Computed values

According to HSEsol, HgCd3S2Te2 (P3m1) has a calculated minimum direct band gap of 0.450 eV and a harmonic mean of the directional hole effective masses of 0.190 m₀.

According to HSE06+D3(BJ), HfZrTiTe₆ (P3m1) has a calculated band gap of 0.00 eV.

At the MACE-MPA-0 (machine-learned potential) level, BeCdGeS3O (P1) shows a volume per atom of 19.1 Å³ per atom.

At the PBEsol+U+SOC level, GdIr₂Ga₂ (I4/mmm) shows a calculated band gap of 0.00 eV.

At the PBEsol+DMFT level, L10 NiFe (P4/mmm) (+1.2% shear strain between [001] and [100]) shows a largest local d moment surviving at long times in the paramagnet of 2.235 Bohr magnetons and a maximum instantaneous local moment of a d shell of 2.587 Bohr magnetons.

When Sr2CuO3 (Immm) is measured, the volume is 14.54 Å³/atom (diffraction). According to PET-OMAD-S (machine-learned potential), distrontium copper trioxide (Immm) has a volume per atom of 14.2 Å³ per atom.

According to GGA-PBEsol, Mn₂InGe (I4mm) has an electronic density of states near the Fermi level (within about 0.2 eV) of 0.655 states/eV per atom, an average Fermi velocity of 1.745 10⁵ m/s, a spin polarisation near the Fermi level of 10.50 %, a GH of 81.70 GPa, a modulus of elasticity (Hill average) of 206.6 GPa and an elastic constant C11 of 261.1 GPa.

At the HSE03 level, KAg2Sb (Fm-3m) shows a calculated band gap of 0.00 eV.

According to r2SCAN meta-GGA, Cu₂SnSiO₆ (Pmm2) ([100]–[010] shear strain: +2.25%) (remark: not the ground state; doubtful: it relaxed to a cell whose proportions differ from the given one's by over 8%) has a calculated band gap of 0.93 eV.

At the GGA-PBEsol level, MoCo₈ (I4/mmm) shows an electronic density of states near the Fermi level (within about 0.2 eV) of 1.245 states/eV per atom, a spin polarisation near the Fermi level of -52.84 %, a GH of 122.4 GPa, a modulus of elasticity (Hill average) of 315.6 GPa, an elastic constant C11 of 443.6 GPa and an elastic constant C12 of 96.36 GPa.

According to N12, MgCd3Hg2S6 (P3m1) has a volume per atom of 24.6 Å³ per atom.

At the optPBE-vdW level, CaMnSn (P4/nmm) shows a formation energy per atom of -0.34 eV atom⁻¹.

According to SevenNet-l3i5 (machine-learned potential), PtCu (Pmma) has a formation energy per atom of -0.12 eV atom⁻¹.

At the TPSSh level, Pb₆SSe₄Te (P3m1) shows a calculated band gap of 0.72 eV.

At the GGA-PBEsol level, Rb2TiCl4Br2 (I4/mmm) shows a minimum optical phonon frequency ω_min at the Γ point (imaginary modes negative) of 19.64 cm-1, a mean electronic dielectric constant ε∞ of 3.698, a direction-averaged n(0) of 1.923 and a refractive index difference ne − no of 0.090.

At the GGA-PBEsol level, AlGa3O6 (Pc) shows a frequency of the highest optical mode at Γ in the computed cell of 727.9 cm-1 and an alloy formation enthalpy from the Pbcn parent compounds Ga₂O₃ and Al₂O₃ of 2.630 meV/atom.

According to Stillinger-Weber (force field), Hg2Zn3S2Te3 (Imm2) (+1% uniaxial strain along [100]) has a strain-induced change in total energy of 0.461 meV/atom and a uniaxial stress (tension positive) of 0.546 GPa.

According to r2SCAN+D3(BJ)-ATM, MgBi₄O₈ (P1̄) (+2% biaxial strain in (001), no Poisson relaxation) has a strain-induced change in total energy of 8.237 meV/atom and an average in-plane stress (tensile positive) of 4.175 GPa.

According to HSE06 hybrid DFT, Li₂Be₂PAs (P4mm) has a formation energy per atom of -0.62 eV atom⁻¹.

According to r2SCAN meta-GGA, MgCu₂GeTe₄ (I4̄2m) (P = 6 GPa) has a volume per atom of 25.8 Å³ per atom.

At the r2SCAN meta-GGA level, Li2HgSiSe2Te2 (Fmm2) (+3.6% shear strain between [010] and [100]) shows a strain-induced change in total energy of 1.001 meV/atom and a shearing stress (τ) of 0.328 GPa.

According to PET-MAD-S 1.6 (machine-learned potential), SnGe₅N₈ (F4̄3m) has a minimum optical phonon frequency ω_min at the Γ point (imaginary modes negative) of 152.5 cm-1, an isotropic average of the lattice thermal conductivity tensor at 300 K of 29.81 W/m·K and a directionally averaged lattice thermal conductivity at 300 K without isotope scattering of 31.53 W/m·K.

Experimentally, MgZnO2 (alloy, P63mc) has a band gap of 4.5 eV (film). According to MN12-SX, MgZnO₂ (Pmmn) has a calculated minimum direct band gap of 4.894 eV.

According to PET-OMat-S (machine-learned potential), AlSnCu (Ima2) has a GH of 24.09 GPa, a modulus of elasticity (Hill average) of 64.48 GPa, a frequency of the highest optical mode at Γ in the computed cell of 215.7 cm-1, an alloy formation enthalpy from the I4/mcm parent compounds Al₂Cu and Sn₂Cu of 75.51 meV/atom, a Poisson's ratio νH in the Hill approximation of 0.338 and a longitudinal sound velocity vl (polycrystalline) of 3.927 km s⁻¹.